Calculated properties

PET-OMat-S (machine-learned potential) run on half-Heusler TiNiSn in F-43m finished: volume = 17.5 Å³ per atom [measured: volume 17.44 Å³/atom (diffraction)]
PBE run on alpha-germanium(II) telluride, P = 1 GPa finished: volume = 27.9 Å³ per atom [measured: GeTe (Fm-3m) at ambient pressure: volume 27.27 Å³/atom (diffraction)]
PBE run on B2 PdCu in Pm-3m, at 20 GPa finished: volume = 12.4 Å³ per atom [measured: PdCu (Pm-3m) at ambient pressure: volume 13.34 Å³/atom (diffraction)]
PBE run on A15 Nb3Os in Pm-3n, cubic finished: volume = 17.2 Å³ per atom [measured: volume 16.93 Å³/atom (diffraction)]
PET-OMAD-S (machine-learned potential) run on sodium azide in R-3m, rhombohedral finished: volume = 14.7 Å³ per atom
vdW-DF-C09 run on N2Sr2Zn in I4/mmm, tetragonal, (001) biaxial strain, ε = +2.25% finished: volume = 19.0 Å³ per atom [measured: unstrained N2Sr2Zn (I4/mmm): volume 19.24 Å³/atom (diffraction)]
PBE run on α-quartz silicon(IV) oxide, (0001) biaxial strain, ε = +1.2% finished: volume = 13.3 Å³ per atom [measured: unstrained SiO2 (P3121): volume 12.62 Å³/atom (diffraction)]
PET-OMat-S (machine-learned potential) run on wurtzite BeO in P63mc, at 10 GPa finished: volume = 6.7 Å³ per atom [measured: BeO (P63mc) at ambient pressure: volume 6.90 Å³/atom (diffraction)]
LDA run on AgAlLi2 in F-43m, cubic finished: volume = 14.5 Å³ per atom [measured: volume 16.00 Å³/atom (diffraction)]
PBEsol run on AlInP2 in P3m1, trigonal finished: volume = 22.8 Å³ per atom
PET-OMAD-S (machine-learned potential) run on tetragonal titanium(II) hydride finished: volume = 7.0 Å³ per atom [measured: volume 7.25 Å³/atom (diffraction)]
r2SCAN run on Rh2Sr in Fd-3m, cubic finished: volume = 19.0 Å³ per atom